Crystal; Space group; System; observed; Theory; Remark; Result
AgGaTeS; Cc; -; -; DD-RSH-CAM with spin-orbit coupling; -; calculated excess of the least direct gap over the band gap by DD-RSH-CAM 0.00 eV
La16MnPd31B32C16; I-42m; no spin; -; r²SCAN; -; volume 13.4 Å³ per atom
K4MgF6; R-3c; -; -; EOM-CCSD; -; "mean energy of the F centre's absorption band by EOM-CCSD 3.74 eV; photon energy of the lowest part of the F centre's band by EOM-CCSD 3.512 eV; splitting of the F centre's band by EOM-CCSD 0.59 eV"
Ta3Rh (3 2 1) surface; No. 223; -; -; r²SCAN; -; surface energy 3.02 J/m²
ZrTi2N; Cmmm; (110) surface; -; r²SCAN; -; surface energy 2.38 J/m²
Hf3SnO8; No. 2; -; -; HSEsol; -; net magnetic moment 0.00 μB per atom
SrCo6O11; No. 194; -; -; r²SCAN; -; bulk modulus 225 GPa
ilmenite ZnSnO3; -; -; band gap = 3.7 eV (powder, optical absorption); HSE; -; calculated band gap 3.36 eV
Li2CaHfF8 (1 1 2) surface; No. 82; -; -; r²SCAN; -; surface energy 0.58 J/m²
BaAg2SiSe4; No. 121; -; -; the study of doping limits (r²SCAN+rVV10, against HSE06's band edges); -; n-type doping limit below the conduction-band bottom 0.95 eV
Y6BiSe3; No. 11; -; -; r²SCAN; -; volume 27.7 Å³ per atom
Sc6In2O (1 0 0) surface; No. 225; -; -; r²SCAN; on the Sc4O side of (100), with the saddle 0.19 eV below the gas; barrier to splitting gaseous NH3 in r2SCAN 0.00 eV
LiBi4Cu3W8O32 (0 0 1) surface; No. 2; -; -; r²SCAN; -; surface energy 0.56 J/m²
SrSnGeO5; No. 15; -; -; r²SCAN; -; volume 13.5 Å³ per atom
Ga2GeSe; No. 122; -; -; a learned potential, harmonic, on a structure that the potential relaxed and DFT didn't; -; "lowest optical phonon at Γ (negative if imaginary) by a learned potential 67 cm⁻¹; highest phonon at Γ without the LO shift by a learned potential 303 cm⁻¹; lowest phonon among the waves that double the cell (negative if imaginary) by a learned potential 52 cm⁻¹; most imaginary phonon (negative, or 0 if there is none) by a learned potential 0 cm⁻¹; top of the phonon spectrum by a learned potential 310 cm⁻¹; mean phonon frequency by a learned potential 167 cm⁻¹"
AuSi; No. 62; -; -; r²SCAN+rVV10; -; calculated band gap 0.00 eV
Mn3InC; Pm-3m; -; -; r²SCAN; -; bulk modulus 114 GPa
CsCuZrSe3; Cmcm; -; volume = 26.32 Å³/atom (153 K, diffraction); r²SCAN+rVV10; -; volume 26.4 Å³ per atom
NaTlBaO3; C2/c; -; -; HSE; -; calculated band gap 2.40 eV
Bi2Ge2O7; No. 12; -; -; an optimally tuned hybrid (PBE-based); -; "tuned share of exact exchange at short range 23.8 %; spread of the Wannier function that it's tuned on 1.01 Å²"
sulphotsumoite (Bi3Te2S); -; -; -; HSE; -; "calculated least direct gap 0.16 eV; calculated band gap with spin-orbit coupling 0.06 eV"
Dy2Re2Si2B; C2/m; (001) surface; -; r²SCAN; -; adsorption energy of whole CH4 in r2SCAN -0.26 eV
MgPd5Sb (1 1 1) surface; No. 123; -; -; r²SCAN; -; surface energy 1.44 J/m²
Sc4ZrN5; C2/m; -; -; r²SCAN; -; "shear modulus 173 GPa; Young's modulus 413 GPa"